crystal; space group; system; theory; remark; result; experimental value
AgInTeS; I212121; -; r2SCAN meta-GGA; -; calculated bandgap energy 0.68 eV; -
scheelite scandium vanadate; -; (001) in-plane biaxial strain of +0.5%; r2SCAN meta-GGA; -; average volume per atom 10.5 Å³ per atom; unstrained ScVO4 (I41/amd): volume = 11.79 Å³/atom (296 K, diffraction)
PbFCl-type lanthanum fluoride sulfide; -; -; DFT (PBEsol); -; average volume per atom 18.4 Å³ per atom; volume = 18.96 Å³/atom (diffraction)
C3H6MoN2O6; P21/m; pressurized to 3 GPa; HSE06 hybrid DFT; doubtful; hole conductivity effective mass (directional harmonic mean) 3.869 m_e; -